DFT results

According to DFT-PBE, the Ni-Pd compound Ni₇Pd in Fm-3m, no. 225 has a volume of 11.5 Å³/atom.
At the DFT-PBE level, the Ce-Mg compound CeMg in Pm-3m, no. 221 shows a volume of 29.6 Å³/atom. Experiment gives CeMg (Pm-3m) a volume of 29.61 Å³/atom (diffraction).
According to DFT-PBE, β-TaNO (-4.5% biaxial strain in the (001) plane) has a volume of 10.3 Å³/atom. In experiments on unstrained TaNO (P21/c), the volume is 10.66 Å³/atom (diffraction).
At the DFT (LDA) level, ordered Mg₀.₇₅Zn₀.₂₅O in Pm-3m, no. 221 (-1.6% biaxial strain in the (001) plane) shows a volume of 9.1 Å³/atom.
At the DFT-PBE level, gold copper manganese antimonide (AuCuMn₂Sb₂) in Cm, no. 8 (+1% uniaxial strain along [001]) shows a volume of 20.6 Å³/atom.
At the MACE-MPA-0 (machine-learned potential) level, Co2Cu in I4/mcm shows a volume of 12.0 Å³/atom.
According to DFT (r2SCAN), Cr3Si-type Ti₃Hg has a volume of 17.4 Å³/atom. When it is measured, the volume is 17.44 Å³/atom (diffraction).
At the rVV10 level, ordered W₀.₇₅Mo₀.₂₅Se₂ in Imm2, no. 44 (-3% uniaxial strain along [001]) shows a volume of 21.0 Å³/atom.
At the DFT-PBEsol level, LiBeP in P4/nmm (+0.5% biaxial strain in the (001) plane) shows a volume of 13.0 Å³/atom. Measurements on unstrained LiBeP (P4/nmm) find a volume of 13.15 Å³/atom (diffraction).
At the rigid-ion Morse (force field) level, barium strontium zinc oxide (BaSr₂Zn₃O₆) in C2, no. 5 shows a volume of 15.9 Å³/atom.
At the PBE+D3 level, rock-salt AgCl in Fm-3m shows a volume of 21.1 Å³/atom. Experimentally, it has a volume of 21.33 Å³/atom (diffraction).
At the DFT-PBE level, titanium molybdenum nitride (TiMo₃N₄) in P-6m2, no. 187 (+1% biaxial strain in the (11-20) plane) shows a volume of 10.2 Å³/atom.
At the LAK level, rocksalt vanadium carbide in Fm-3m, no. 225 shows a volume of 9.1 Å³/atom. In experiments on it, the volume is 9.14 Å³/atom (diffraction).
At the DFT (r2SCAN) level, hafnium zirconium aluminum nitride (HfZrAlN₃) in P3m1, no. 156 shows a volume of 10.7 Å³/atom.
According to DFT-PBE, tantalum molybdenum nitride (TaMoN₂) in P-3m1, no. 164 (-0.8% biaxial strain in the (10-10) plane) has a volume of 10.4 Å³/atom.
At the DFT-PBEsol level, niobium arsenide in I4₁md, no. 109 shows a volume of 17.2 Å³/atom. Experimentally, it has a volume of 17.39 Å³/atom (diffraction).
At the PBE+D3(BJ) level, lithium calcium zirconium oxide (Li₂CaZrO₄) in P-3m1, no. 164 shows a volume of 13.0 Å³/atom.
At the WC level, L12 LaTl₃ shows a volume of 27.5 Å³/atom.
According to MACE-MPA-0 (machine-learned potential), ordered Cs₀.₅Rb₀.₅Os₂O₆ in I-4m2, no. 119 (-2% biaxial strain in the (001) plane) has a volume of 14.7 Å³/atom.
According to DFT-PBE, B2 NbRu has a volume of 16.0 Å³/atom. Experiment gives NbRu (Pm-3m) a volume of 16.14 Å³/atom (diffraction).
According to DFT-PBEsol, lanthanum niobium sulfide (LaNbS₄) in I-4m2, no. 119 has a volume of 27.4 Å³/atom.
At the optB88-vdW level, zirconium tin chloride (ZrSnCl₆) in P-31m, no. 162 shows a volume of 29.9 Å³/atom.
At the MACE-MPA-0 (machine-learned potential) level, HfZr₂GeO₈ in P-4m2, no. 115 shows a volume of 11.4 Å³/atom.
At the GFN1-xTB (tight binding) level, AlB₃N₄ in Pmm2, no. 25 (remark: doubtful: it relaxed to a cell whose proportions differ from the given one's by over 8%) shows a volume of 11.5 Å³/atom.